DFT results

With GGA-PBEsol, we obtain for KScHf₂O₆ (space group #38) (fixed KScTi₂O₆ cell) (remark: doubtful) an electron band mass of 1.91 m_e.

Measurements on SbFeO2F2 (C2/c) find a = 11.913, b = 4.96, c = 5.5 Å (single crystal, 293 K, single-crystal X-ray diffraction, on the paper's own axes). Calculations on SbFeO₂F₂ (space group #15) with PBE+U yield an a of 12.00 angstrom, a lattice constant b of 5.084 angstrom, a cell length c of 5.620 angstrom and a conventional-cell β of 103.1 °.